compound  symmetry  method  remark  result  observed
Sn2CGe  P-4m2  PET-OMAD-S (machine-learned potential)  -  elastic constant C44 41.81 GPa  -
Cd5Zn3S7Se  R3m  Stillinger-Weber (force field)  -  elastic constant C44 34.25 GPa; Hill-averaged Poisson ratio 0.271; longitudinal sound speed in the polycrystalline material 5.110 km s⁻¹; shear sound speed (polycrystalline) 2.866 km s⁻¹; elastic Debye temperature θD 333.1 K  -
TaRhCo2  P4/mmm  PET-OMat-S (machine-learned potential)  -  elastic constant C44 178.9 GPa; Hill-averaged Poisson ratio 0.264; longitudinal sound speed in the polycrystalline material 5.716 km s⁻¹; shear sound speed (polycrystalline) 3.238 km s⁻¹; elastic Debye temperature θD 456.0 K  -
Ru  Fm-3m  PBE+rVV10L  -  elastic constant C44 259.0 GPa; Hill-averaged Poisson ratio 0.245; longitudinal sound speed in the polycrystalline material 6.887 km s⁻¹; shear sound speed (polycrystalline) 4.001 km s⁻¹; elastic Debye temperature θD 552.3 K  Ru (A3, P63/mmc): Debye temperature = 580 K; Ru (P63/mmc): transverse speed of sound = 3668 m/s (polycrystal, 293 K); Ru (hcp, P63/mmc): Poisson's ratio = 0.251, longitudinal speed of sound = 6.53 km/s (293 K)
Al2GaN3  I4/mmm  PET-OMat-S (machine-learned potential)  -  elastic constant C44 241.7 GPa; Hill-averaged Poisson ratio 0.223; longitudinal sound speed in the polycrystalline material 9.612 km s⁻¹; shear sound speed (polycrystalline) 5.741 km s⁻¹; elastic Debye temperature θD 914.2 K  -
In5Sb3As2  I-4m2  PBEsol  -  elastic constant C44 28.16 GPa; Hill-averaged Poisson ratio 0.296; empirically predicted hardness HV 3.321 GPa; longitudinal sound speed in the polycrystalline material 3.697 km s⁻¹; shear sound speed (polycrystalline) 1.989 km s⁻¹; elastic Debye temperature θD 207.1 K  -
LiFeO2  R-3m  MACE-MPA-0 (machine-learned potential)  doubtful: the cell is unstable against strain in DFT  elastic constant C44 38.06 GPa; Hill-averaged Poisson ratio 0.277; longitudinal sound speed in the polycrystalline material 6.963 km s⁻¹; shear sound speed (polycrystalline) 3.865 km s⁻¹; elastic Debye temperature θD 599.0 K  LiFeO2 (alloy, Fm-3m): Debye temperature = 592 K (calorimetric, T³ term of low-temperature heat capacity)
TaZrN2  P-6  MACE-MPA-0 (machine-learned potential)  -  elastic constant C44 91.17 GPa  -
NaTl-type LiCd  Fd-3m  r2SCAN  -  elastic constant C44 36.25 GPa; Hill-averaged Poisson ratio 0.298  -
Pd  Fm-3m  PBEsol  -  elastic constant C44 83.88 GPa  C44 = 72 GPa (single crystal)
Hf2IrNi  P4/mmm  MACE-MPA-0 (machine-learned potential)  -  elastic constant C44 49.65 GPa; Hill-averaged Poisson ratio 0.415; longitudinal sound speed in the polycrystalline material 3.655 km s⁻¹; shear sound speed (polycrystalline) 1.394 km s⁻¹; elastic Debye temperature θD 183.3 K  -
InGa2AlS6  R3  MACE-MPA-0 (machine-learned potential)  -  elastic constant C44 12.52 GPa; Hill-averaged Poisson ratio 0.376; longitudinal sound speed in the polycrystalline material 5.133 km s⁻¹; shear sound speed (polycrystalline) 2.286 km s⁻¹; elastic Debye temperature θD 285.2 K  -